Computed values

MgHg4S5 (R3m)
functional: r2SCAN
theoretical density: 6.467 g/cm³
mean NN distance: 2.531 Å
lattice constant a: 4.159 Å
average distance from the Hg site to its 4 nearest neighbors: 2.560 Å

InCrO₂ (R3̄m)
functional: LDA
remark: doubtful
near-E_F spin polarization: 66.16 %

Se (C2/m), P = 1 GPa
functional: rVV10
average volume per atom: 27 Å3/atom
experiment: Se (P21/c) at ambient pressure: volume 28.47 Å³/atom (173 K, diffraction)

V₃CuAg (Cmcm)
functional: N12
average volume per atom: 14 Å3/atom

BaVSbO₆ (P312)
functional: r2SCAN
CBM effective mass: 1.09 mₑ

NbAu2 (P6/mmm), at 4 GPa
functional: optB86b-vdW
remark: without LO-TO splitting
top zone-centre optical mode: 181 cm^-1

ZrAuGa₂ (P4/mmm)
functional: PBEsol
compression modulus: 130 GPa

Hf₃CN₂ (I4/mmm)
functional: SevenNet-l3i5 (machine-learned potential)
ΔH_f: -1.6 eV per atom

B4N2PAs (R3m), +2.4% uniaxial strain along [11-20]
functional: r2SCAN
remark: without LO-TO splitting
top zone-centre optical mode: 1095 cm^-1

TeS₂ (R3̄m), biaxially strained by -3% in the (0001) plane
functional: r2SCAN+D3(BJ)
average volume per atom: 24 Å3/atom

TaCo (Pm-3m)
functional: PBEsol
remark: not the ground state
computed bandgap: 0.0 eV

GeAlGaO₄ (Cc)
functional: MACE-MPA-0 (machine-learned potential)
ΔH_f: -2.2 eV per atom

CdAlInO₄ (Imma)
functional: mBEEF
remark: doubtful
direction-averaged hole mass m_h (harmonic mean): 1.452 mₑ

TiPtGe (P-6m2)
functional: r2SCAN
DOS near E_F (about ±0.2 eV): 0.409 states/eV per atom

Ni₂AuGa (Cmmm)
functional: PET-OMat-S (machine-learned potential)
remark: without LO-TO splitting
top zone-centre optical mode: 250 cm^-1

TiSnO₄ (I4̄m2), biaxially strained by +3% in the (001) plane
functional: PBEsol
average volume per atom: 13 Å3/atom

Mg₃Cd (Pm3̄m)
functional: r2SCAN+rVV10+SOC
ΔH_f: 0.0 eV per atom
experiment: Mg3Cd (DO19, P63/mmc): formation enthalpy -22.6 kJ/mol

Ga₂Ge₂O₇ (Fd3̄m)
functional: HSE06
Γ-point frequency of the computational cell's topmost phonon branch: 912.0 cm^-1

HfTi₂Zn₃ (P3̄m1)
functional: LDA
DOS near E_F (about ±0.2 eV): 0.396 states/eV per atom

Mg₄CdZnO₆ (P2/m)
functional: PBEsol
lattice constant a: 5.286 Å
unit-cell parameter b: 3.042 Å
cell length c: 7.500 Å
theoretical density: 5.108 g/cm³
mean NN distance: 2.117 Å
interaxial angle β in the conventional cell: 90.10 °

Nb₃V₃Ir₂ (R32)
functional: WC
DOS near E_F (about ±0.4 eV): 0.871 states/eV per atom

Ag4Ge2S4TeSe (Cm)
functional: r2SCAN+D3(BJ)-ATM
ΔH_f: -0.3 eV per atom

HfTiNi6 (P-6m2)
functional: HSE06
C44: 58.34 GPa
isotropic Poisson ratio (VRH): 0.318
longitudinal sound velocity v_l (polycrystalline): 5.594 km/s
v_t (polycrystal): 2.892 km/s
Debye temperature from elastic wave velocities: 421.2 K

Y2CuAgC (P4/mmm)
functional: r2SCAN
remark: without LO-TO splitting
top zone-centre optical mode: 668 cm^-1